| compound | symmetry | system | theory | remark | result | experiment |
|---|---|---|---|---|---|---|
| Al3Rh2 | P-3m1 | - | MACE-MPA-0 (machine-learned potential) | without LO-TO splitting | highest phonon wavenumber at q = 0 (without LO–TO splitting) 321 1/cm | - |
| CuYTe2 | I-42d | - | DFT-HSE06 | - | V/N 33.7 A^3/atom | - |
| O12Sc2WY4 | P1 | - | r2SCAN+rVV10 | doubtful | directionally averaged hole effective mass (harmonic mean) 3.067 m₀ | - |
| AlAsB2P2 | Imm2 | under an applied pressure of 5 GPa | DFT-HSE06 | - | a 3.369 Å; b lattice parameter 3.392 Å; c 15.07 Å; mass per unit volume 3.577 g/cc; ⟨d_NN⟩ 2.053 Å; shortest B–X distance (X in the first shell) 1.995 Å | - |
| Ga3AlPSb3 | Cm | - | DFT-PBEsol | - | wavenumber of the lowest-lying optical phonon at the Brillouin zone centre (negative if imaginary) 45.88 1/cm | - |
| RbKS5 | Cm | on the lattice of RbKSe5 | DFT-HSE06 | - | theoretical band-gap energy 2.26 eV | - |
| Ge2Pb3Si | Imm2 | - | DFT-r2SCAN | - | near-Fermi-level density of states (DOS, window half-width ≈ 0.2 eV) 0.118 states/eV per atom | - |
| BaHfF6 | R-3m | - | DFT-PBEsol | without LO-TO splitting | highest phonon wavenumber at q = 0 (without LO–TO splitting) 599 1/cm | - |
| CuIn3S2Sb2 | P-4m2 | - | r2SCAN+SOC | - | V/N 27.7 A^3/atom | - |
| Bi2CaS4 | Cmcm | - | PBEsol+D3(BJ) | - | theoretical lowest direct bandgap 1.055 eV | - |
| HgMn3Te4 | P1 | - | DFT-PBEsol | - | elastic-constant Debye temperature T_D 142.5 K | - |
| Ba2Cl6Sr | P-62m | - | DFT-PBEsol | - | formation energy from the elements -2.62 eV per atom | - |
| Ca3MoO6 | R3 | - | DFT-PBEsol | - | wavenumber of the lowest-lying optical phonon at the Brillouin zone centre (negative if imaginary) 162.5 1/cm; mean high-frequency relative permittivity 4.556; orientationally averaged refractive index in the long-wavelength limit 2.134; extraordinary minus ordinary refractive index -0.015 | - |
| CaLaAuCu | Amm2 | on the lattice of CaLaPdCu | HSE12s | - | theoretical band-gap energy 0.00 eV | - |
| chalcopyrite AgAlS2 | - | - | PBE0 | - | theoretical band-gap energy 3.85 eV | band gap = 3.13 eV (single crystal, room-temperature gap) |
| In2La5LuN2 | I4/mmm | - | DFT-HSE06 | - | theoretical band-gap energy 0.00 eV | - |
| Zn2CdHgS3Se | Pm | +2.4% biaxial strain in the (001) plane, other dimensions held | DFT-r2SCAN | - | wavenumber of the lowest-lying optical phonon at the Brillouin zone centre (negative if imaginary) 31.11 1/cm | - |
| C4HfSi3 | P-4m2 | - | DFT-PBEsol | - | formation energy from the elements -0.09 eV per atom | - |
| Ga5LuZn | P4/mmm | - | WC | - | near-Fermi-level density of states (DOS, window half-width ≈ 0.2 eV) 0.304 states/eV per atom | - |
| AuZn | P-6m2 | - | DFT-HSE06 | doubtful | Fermi velocity averaged over the Fermi surface 11.37 10⁵ m/s | - |
| As2CuPdSr2 | P-6m2 | - | DFT-PBEsol | doubtful | bulk resistivity at room temperature 26.3 μΩ·cm | - |
| CoGaNi2 | P4/mmm | -1% uniaxial strain parallel to [001] | PBEsol+SOC | - | near-Fermi-level density of states (DOS, window half-width ≈ 0.2 eV) 1.220 states/eV per atom; highest spin moment of any atom 1.337 μB; maximum absolute m_orb over all atomic sites 0.106 μB | - |
| AlAsB3P3 | Pm | - | GFN1-xTB (tight binding) | - | directionally averaged hole effective mass (harmonic mean) 0.253 m₀ | - |
| Ba2BrSb | R-3m | - | DFT-PBEsol | doubtful | ε_s 16.2 | - |